First-principles data

InSn7 in I-42m by HSE06 -> formation enthalpy 0.10 eV per atom
Hf₃TaSe₆Te₂ in #10 by rev-vdW-DF2 (remark: doubtful: it includes the strain energy of another functional's geometry) -> formation enthalpy -1.07 eV per atom
In₅As₂Sb₃ in #160 by PET-OMAD-S (machine-learned potential) -> formation enthalpy -0.10 eV per atom
Sc3GaO in P63/mmc by r²SCAN+D3(BJ)-ATM -> formation enthalpy -1.64 eV per atom
MgScCuSn in #216 by BLYP -> formation enthalpy -0.23 eV per atom
rhombohedral perovskite BiAlO₃ by HSE06 (remark: doubtful: it includes the strain energy of another functional's geometry) -> formation enthalpy -2.13 eV per atom
Fe2Pd in Cmmm by HSE06 -> formation enthalpy -0.24 eV per atom
PbV₂O₆ in #21 by vdW-DF2 (remark: doubtful: it includes the strain energy of another functional's geometry) -> formation enthalpy -2.42 eV per atom; vs expt.: PbV2O6 (Pnma): formation enthalpy = -1842 kJ/mol, or -2.121 eV/atom (room-temperature solution calorimetry)
Cd₂Hg₂ZnS₅ in #44 by r2SCAN -> formation enthalpy -0.61 eV per atom
In₃GaAs₂NSb in #8 by rVV10 (remark: doubtful: it includes the strain energy of another functional's geometry) -> formation enthalpy 0.08 eV per atom
Ge₃Si₄ in #166 by r2SCAN -> formation enthalpy 0.01 eV per atom
SrHe₂TiF₆ in #225 by PBEsol -> formation enthalpy -2.93 eV per atom
Ag7Cu in Fmmm by PBEsol -> formation enthalpy 0.04 eV per atom
Y₂Sc₆O in #225 by SevenNet-0 (machine-learned potential) -> formation enthalpy -0.50 eV per atom
Zr₂TiAu in #123 by PBEsol -> formation enthalpy -0.30 eV per atom
Ba₅Sb₄O₁₅ in #164 by PBEsol -> formation enthalpy -2.14 eV per atom
CdCuOS in #129 by PBEsol -> formation enthalpy -0.46 eV per atom
ZrAuIn in #216 by LDA -> formation enthalpy -0.52 eV per atom
Fr2Cu2TiTe4 in C222 by PET-MAD-S 1.6+D3(BJ) (machine-learned potential) -> formation enthalpy -0.81 eV per atom
SnIn2S2Te2 in R3m by HSE06 (remark: doubtful: it includes the strain energy of another functional's geometry) -> formation enthalpy -0.38 eV per atom
Hf₃MoW₂N₆ in #155 by HSE06 -> formation enthalpy -0.77 eV per atom
HfTiMnPd in P4mm by PBEsol -> formation enthalpy -0.47 eV per atom
InB₄NAs₄ in #160 by r²SCAN+SOC -> formation enthalpy -0.13 eV per atom
CsKC₈N₆ in #8 by PET-MAD-S 1.6 (machine-learned potential) -> formation enthalpy 0.02 eV per atom
Sn4PbSi3 in R3m by LDA -> formation enthalpy 0.20 eV per atom
Ga₄NP₂As in #115 by r2SCAN -> formation enthalpy -0.36 eV per atom
GaNbO₄ in #12 by vdW-DF-cx (remark: doubtful: it includes the strain energy of another functional's geometry) -> formation enthalpy -2.47 eV per atom
Pt₂CuB in #164 by SevenNet-0 (machine-learned potential) (remark: doubtful: it relaxed to a cell whose proportions differ from the given one's by over 8%) -> formation enthalpy -0.15 eV per atom
Mg₂C in #225 by MS2 -> formation enthalpy 0.22 eV per atom
W₆IrAl in #200 by r²SCAN+SOC -> formation enthalpy -0.05 eV per atom
IrRuCuAl in #216 by SCAN -> formation enthalpy -0.31 eV per atom
Hf4ZnAlN2 in P-6m2 by r2SCAN -> formation enthalpy -1.11 eV per atom